At the LDA level, a neutral Ga vacancy in MgGaSnN3 [Cc] (36-atom cell) shows a total magnetic moment per cell of 3 μB and a largest atomic spin magnetic moment of 0.859 μB. According to r2SCAN-L, a Rh atom occupying a vanadium lattice site (site 2 of 3) in Ba2O9V3 [#4] (1 in 6) has a total magnetic moment per cell of 2 μB and a largest atomic spin magnetic moment of 0.882 μB. At the LDA level, Br5Cs2ITi(100) surface [#107] (15.3 Å film) (remark: doubtful: it includes the strain energy of another functional's geometry) shows a surface energy σ of 0.13 J/m^2. At the r²SCAN level, a P atom occupying a S lattice site in sodium bisulfide [#160] (1 in 12) (remark: doubtful) shows a largest atomic spin magnetic moment of 0.112 μB. According to r²SCAN, MgLa3Al2 [P-3m1] has a mean density of states in a window of roughly ±0.4 eV centred on EF of 0.686 states/eV per atom. At the PBEsol+D3(BJ) level, AlAs2In3Sb2 [#38] (remark: doubtful: it includes the strain energy of another functional's geometry) shows a ΔEf of -0.05 eV per atom. At the HSE level, InLaSe3 [#11] shows a ΔEf of -1.40 eV per atom. At the MACE-MPA-0 (machine-learned potential) level, a neutral Se-on-Sn antisite (site 2 of 2) in Pb4Sn2Se5Te [P3m1] (36-atom cell, from the pure elements) shows a formation energy of 1.40 eV. According to DD-RSH-CAM, a Pt atom occupying a Bi lattice site (7-fold site) in triclinic bismuth orthoniobate (12.5% Pt) (remark: doubtful) has a theoretical largest energy gap near the Fermi level of 2.803 eV. When BiNbO4 (P-1) is measured, the optical gap is 3.36 eV (at an unstated temperature, by diffuse reflectance, on a polycrystal). According to LDA, Al3GaPt2Si2Sr2 [#5] (remark: doubtful: it includes the strain energy of another functional's geometry) has a mixing enthalpy with respect to I4mm SrPtAl2Si and I4mm SrPtGa2Si of 2.007 meV atom⁻¹. At the GGA-PBEsol level, Co substituting for Ir in IrSn [P-3m1] (1 in 18) shows a mean density of states in a window of roughly ±0.4 eV centred on EF of 0.487 states/eV per atom. According to r2SCAN+rVV10, CoFe3Ni6(010) surface [#11] (8.0 Å film) (remark: doubtful: it includes the strain energy of another functional's geometry) has a surface energy σ of 2.51 J/m^2. According to r2SCAN+rVV10, Ge2Mg2SSe2Te3 [#8] (remark: doubtful: it includes the strain energy of another functional's geometry) has a mixing enthalpy with respect to Cm Mg2Ge2Se3Te3 and Cm Mg2Ge2S3Te3 of -9.389 meV atom⁻¹. At the GGA-PBEsol level, AlAs2B3P2 [#156] shows a ΔEf of -0.08 eV per atom. At the r²SCAN level, Ge11Sn5 [#8] shows an a-axis length of 7.303 angstrom, a b-axis lattice constant of 4.217 angstrom and a lattice parameter c of 27.77 angstrom. At the optB88-vdW level, La6Rh2CoPt [R3] shows a mean density of states in a window of roughly ±0.4 eV centred on EF of 0.710 states/eV per atom.